DFT results

r²SCAN+rVV10 gives AgBi₂O₂Cl₃ (#139) a compression modulus of 58 GPa.
r²SCAN+U+rVV10 predicts that MgMn2TeCl4 (P-3m1) has a magnetic moment per atom of 0.00 μB per atom.
Measurements on Fe2SiSe4 (Pnma) find a band gap of 0.66 eV (olivine-type orthorhombic, diffuse reflectance spectroscopy). r²SCAN+rVV10 gives olivine-type Fe₂SiSe₄ a calculated E_g (direct) of 0.53 eV.
Experiment gives MgZn2 (P63/mmc) a bulk modulus of 60.2 GPa (single crystal, Hill average of measured single-crystal elastic constants). r2SCAN meta-GGA predicts that C14 MgZn₂ has a compression modulus of 76 GPa.